First-principles data

r²SCAN run on AgCu3V4O12 (Im-3) finished: lattice parameter along the a axis = 7.237 angstrom; vs expt.: a = 7.279 Å (300 K, powder diffraction)
PBEsol run on intermetallic Zr2Pt2Ga(100) slab (C2/c, monoclinic), 8.8 Å film finished: work function φ = 3.98 eV